DFT results

| crystal | space group | functional | computed spin-orbit-corrected direct band-gap energy [eV] | experiment |
|---|---|---|---|---|
| erlichmanite (OsS2) | - | r²SCAN | 0.21 | - |
| In2Te6Zn3 | No. 146 | r²SCAN+rVV10 | 0.94 | - |
| TlHgCl3 | Pnma | r²SCAN+rVV10 | 2.73 | band gap = 2.74 eV (single crystal, 292 K, optical absorption edge) |
| post-perovskite CaO3Pt | - | r²SCAN | 1.78 | - |
| BiFMoO4 | No. 12 | r²SCAN | 3.65 | - |
| O6PdSrTe | No. 149 | r²SCAN | 2.09 | - |
| AgOPTh | No. 129 | r²SCAN | 0.41 | - |
| Ba2S2SnTe2 | No. 11 | r²SCAN+rVV10 | 1.22 | - |
| CaBiO(PO4) | P-1 | r²SCAN | 3.84 | - |
| BeHg3Se4 | No. 121 | r²SCAN+rVV10 | 0.20 | - |
| AuBaNSr | No. 63 | r²SCAN+rVV10 | 0.21 | - |
| AgBaBiTe3 | No. 11 | r²SCAN+rVV10 | 0.38 | - |
| I3PbTl | No. 63 | r²SCAN+rVV10 | 1.65 | band gap = 2.25 eV (single crystal) |
| Cu4HfS4 | I-42m | r²SCAN | 1.89 | - |
| P2S6SbTl | No. 4 | r²SCAN+rVV10 | 2.13 | band gap = 2.34 eV (powder, diffuse reflectance) |